| Formula | Space group | System | Functional | Remark | Result | lab value |
|---|---|---|---|---|---|---|
| zinc-blende CdTe | F-43m | - | GW (G₀W₀@PBE) | - | calculated band gap 1.37 eV | band gap 1.44 eV (298 K) |
| Ba2VGe2O8 | P4bm, no. 100 | - | PBE+U | - | unit-cell edge length a 8.809 Å; unit-cell parameter c 5.473 Å | - |
| magnesium chromite (MgCr2O4) | I41/amd, no. 141 | - | r²SCAN | - | maximum spin magnetic moment on a single atom 2.860 Bohr magnetons | ordered moment 2.08 μB (for Cr, neutron diffraction) |
| Nb4N2O | P-6m2 | - | MACE-MPA-0 (machine-learned potential) | without LO-TO splitting | maximum zone-center phonon frequency (no LO-TO splitting) 775 cm-1 | - |
| potassium bismuthate (KBiO3) | R-3c, no. 167 | - | SevenNet-0 (machine-learned potential) | - | volume per atom 15.5 Å³ per atom | - |
| Al2Te3 | Cc | - | r²SCAN | doubtful | effective mass of electrons 0.40 m_0 | - |
| PtCo3Ge2Si2 | Pm, no. 6 | at p = 6 GPa | PBEsol | - | volume per atom 12.5 Å³ per atom | - |
| GaAlP2 | R3m | -3.6% biaxial strain in the (0001) plane | LDA | - | ΔE vs. the undeformed cell 34.56 meV per atom; average in-plane normal stress (+ tensile, − compressive) -8.125 GPa | - |
| caesium calcium hydride (CsCaH3) | Pm-3m, no. 221 | ε_biax = +1% in the (111) plane | LDA | without LO-TO splitting | maximum zone-center phonon frequency (no LO-TO splitting) 1086 cm-1 | - |
| Hg3Te2S | P-3m1, no. 164 | using the In3Te2S cell parameters | r²SCAN | - | average nearest-neighbor distance 2.989 Å; ⟨d⟩ from the Hg site to its 6 NNs 3.028 Å | - |
| rocksalt titanium mononitride | Fm-3m, no. 225 | at p = 6 GPa | PBE | - | total DOS at the Fermi energy 0.419 states/eV per atom; average electron speed at the Fermi level 7.171 10⁵ m/s | - |
| Ag3Zn | R-3m, no. 166 | - | LDA | - | near-Fermi-level density of states (DOS, window half-width ≈ 0.2 eV) 0.251 states/eV per atom; average electron speed at the Fermi level 12.00 10⁵ m/s | - |